DFT results

When InNaH4 (Cmcm, no. 63) is calculated with optB88-vdW, the volume is 14.8 Å³/atom.
When Cu2ZnSnSe4 (I-42m) (-0.8% uniaxial strain along [110]) is calculated with HSE06, the volume is 23.3 Å³/atom. Experimentally, unstrained Cu2ZnSnSe4 (I-42m) has a volume of 22.93 Å³/atom (diffraction).
When Ga2O3 (Pbcn) (+1% uniaxial strain along [001]) is calculated with HSE06, the calculated smallest direct gap is 4.410 eV, the energy relative to the unstrained cell is 0.839 meV/atom and the uniaxial stress, positive in tension is 2.844 GPa. Experiment gives unstrained Ga2O3 (β, monoclinic, C2/m) a smallest direct gap of 4.76 eV.
We ran LDA (VWN) on AgZnScY (F-43m, no. 216) and found that its density of states within about 0.2 eV of the Fermi level is 1.015 states/eV per atom and its mean Fermi velocity is 3.114 10⁵ m/s.